PbTiO2Se in P4/mmm, #123 by SevenNet-l3i5 (machine-learned potential) → wavenumber of the lowest-lying optical phonon at the Brillouin zone centre (negative if imaginary) -383.8 cm^-1
TaRu3 in Pm-3m, #221 by r2SCAN meta-GGA → volume per atom 14.6 Å³/atom
RbCuScN2 in P-4m2, #115, +2% strain applied along the [100] axis by GGA-PBE → total magnetic moment per atom 0.11 μ_B/atom
InGaZnO4 in R3m, #160 by HSEsol → calculated Eg^dir 2.897 eV [measured: InGaZnO4 (R-3m): band gap = 3.27 eV (powder, optical gap)]
Mg3Ti2O7 in Cmc2_1, #36, +2.4% (001) biaxial strain by GGA-PBEsol → strain energy 9.833 meV/atom, mean in-plane stress σ∥ (positive = tensile) 6.636 GPa
M'-type YTaO4 by HSE06@PBE → calculated bandgap 5.96 eV [measured: optical gap = 5.1 eV (at an unstated temperature, from absorption and luminescence, on a powder)]
In2AlN3 in Cmc2_1, #36 by PBEsol+D3 → average electron effective mass 0.12 m_e
tetragonal BaTiO3 in P4mm, #99 by MACE-MPA-0 (machine-learned potential) → energy relative to the R3m phase 3.64 meV/atom